Simulation summary

crystal	symmetry	system	theory	remark	calculated VBM–CBM gap [eV]	measured
monoclinic TiSi₂O₆	#5	+1.6% biaxial strain in the (001) plane	HSEsol	-	6.00	-
Mg6AlSn	P-6m2	-	rev-vdW-DF2	-	0.00	-
orthorhombic iron(III) antimonate	#22	+2.4% biaxial strain in the (100) plane	HSE	-	3.83	-
monoclinic ordered GaP₀.₈₇₅As₀.₁₂₅	#8	on the lattice of In8P7As	LDA	-	0.00	-
hexagonal ScBN₂	#187	-	HSE	doubtful: the k-points may have missed a band edge, or a crossing of bands	0.20	-
CaZnO2	P-4m2	+1.5% biaxial strain in the (001) plane, other dimensions held	PBE0@PBE	-	3.41	-
L12 Pt₃Sn	-	at 7.5 GPa	GGA-PBE	-	0.00	-
orthorhombic K₂AuAs	#63	+1% biaxial strain in the (001) plane	GLLB-SC	-	2.36	-
orthorhombic SnHfO₄	#65	-	PBE0	-	4.62	-
rhombohedral Ti₅V₂C₂N₅	#160	-	rev-vdW-DF2	-	0.00	-
hexagonal PbSi₄C₇	#174	+1.5% uniaxial strain along [1-100], other dimensions held	HSE06@PBE	-	0.68	-
trigonal LAO	#156	-	HSE	-	3.87	LaAlO3 (perovskite, R-3c): band gap 5.6 eV
BiInSTe2	-	sheet	PW91	-	0.56	-
cubic ordered In₀.₇₅Ga₀.₂₅P	#215	-1% uniaxial strain along [110]	PBE0@PBE	-	1.91	In0.75Ga0.25P (P63mc): band gap 1.6 eV (nanostructure, 10 K, photoluminescence assigned to band-to-band emission)
orthorhombic Ti₂PbSnO₆	#25	-	GGA-PBE	-	0.00	-
tetragonal TiNiSi₂	#123	-	GGA-PBEsol	-	0.00	-